First-principles data

Compound, Symmetry, Case, experimental value, Theory, Remark, Result
ordered ZnSe₀.₅Te₀.₅, "P4̄m2, #115", "neutral selenium antisite on the tellurium site (SeTe), 32 atoms per supercell", "undoped ZnSe0.5Te0.5 (alloy, F-43m): band gap 2.12 eV", PBE0@PBE, -, calculated max. energy gap near E_F 2.569 eV; calculated highest occupied to lowest unoccupied eigenvalue gap 2.569 eV
Ta₂O₅, "Pbam, #55", "tungsten incorporated on the tantalum sublattice (WTa), on 1 of 8 sublattice sites", undoped Ta2O5 (phase not stated): band gap 4.2 eV (300 K), hybrid DFT (HSE06), -, calculated max. energy gap near E_F 3.645 eV; calculated highest occupied to lowest unoccupied eigenvalue gap 0.000 eV
GaAs, -, "germanium incorporated on the gallium sublattice (GeGa), 6.25% Ge doping", "undoped GaAs (F-43m): band gap 1.42 eV (300 K, bulk)", DFT (r2SCAN), -, calculated max. energy gap near E_F 0.657 eV; calculated highest occupied to lowest unoccupied eigenvalue gap 0.000 eV
alpha-cristobalite-like CO₂, "P4₁2₁2, #92", "antimony incorporated on the carbon sublattice (SbC), 12.5% Sb doping", -, HSE06@PBE, -, calculated max. energy gap near E_F 3.181 eV; calculated highest occupied to lowest unoccupied eigenvalue gap 1.500 eV; total magnetic moment per cell 1 μB; maximum spin magnetic moment on a single atom 0.218 μB
Al₂GaN₃, "P3m1, #156", "neutral vacant aluminum site (VAl) (site 1 of 4), 48 atoms per supercell", "Al2GaN3 (alloy, P63mc): band gap 4.87 eV (film, optical transmittance and reflectance)", DFT (r2SCAN), -, calculated max. energy gap near E_F 1.481 eV; calculated highest occupied to lowest unoccupied eigenvalue gap 0.497 eV
ordered Ge₀.₅Si₂.₅N₄, "Pm, #6", "carbon incorporated on the nitrogen sublattice (CN) (site 3 of 8), on 1 of 16 sublattice sites", -, DFT (PBE), -, calculated max. energy gap near E_F 2.720 eV; calculated highest occupied to lowest unoccupied eigenvalue gap 0.779 eV
Zn2SnGeO6, R3, "neutral Sn vacancy, 40-atom cell", -, DFT (LDA), -, calculated max. energy gap near E_F 1.540 eV; calculated highest occupied to lowest unoccupied eigenvalue gap 0.000 eV
beta-Ga₂O₃, "C2/m, #12", "tin incorporated on the gallium sublattice (SnGa) (4-fold site), 12.5% Sn doping", "undoped Ga2O3 (monoclinic, C2/m): band gap 4.9 eV", hybrid DFT (HSE06), "doubtful: the moment doesn't fit the electron count, so bands are partly filled on this k-mesh", calculated max. energy gap near E_F 2.365 eV; calculated highest occupied to lowest unoccupied eigenvalue gap 0.000 eV; total magnetic moment per cell 0.750 μB; maximum spin magnetic moment on a single atom 0.230 μB
YAlN2, R-3m, -, -, DFT (LDA), -, calculated max. energy gap near E_F 0.544 eV; calculated highest occupied to lowest unoccupied eigenvalue gap 0.544 eV
Mg2SiO4, Fd-3m, "Ga substituting for Si, 25% Ga", "undoped Mg2SiO4 (forsterite, Pnma): band gap 8.7 eV (300 K, normal-incidence specular reflectance)", DFT (PBE), -, calculated max. energy gap near E_F 4.531 eV; calculated highest occupied to lowest unoccupied eigenvalue gap 0.000 eV
4H-SiC, -, "boron incorporated on the silicon sublattice (BSi) (site 2 of 2), on 1 of 16 sublattice sites", "undoped SiC (4H, P63mc): band gap 3.2 eV (scanning tunnelling spectroscopy)", DFT (PBE), -, calculated max. energy gap near E_F 1.989 eV; calculated highest occupied to lowest unoccupied eigenvalue gap 0.000 eV
GaSBr, -, "As substituting for S in a sheet, 25% As", -, PBEsol+D3(BJ), -, calculated max. energy gap near E_F 0.217 eV; calculated highest occupied to lowest unoccupied eigenvalue gap 0.000 eV